crystal & symmetry & method & formation enthalpy [eV atom⁻¹] & observed \\
\hline
tetragonal BaMoO$_{4}$ & - & DFT-HSE06 & -2.6 & formation enthalpy = -2.674 eV/atom (scheelite, tetragonal, powder, 298.15 K, solution calorimetry) \\
Ga$_{4}$SnS$_{7}$ & Pc & DFT-r2SCAN & -0.8 & - \\
Ba3GeS5 & Pnma & HSEsol & -1.8 & - \\
cubic CoSe$_{2}$ & Pa-3 & optB88-vdW & -0.3 & formation enthalpy = -92.5 kJ/mol (298.15 K, from cell measurements at 343 to 431 K, electrochemical cell) \\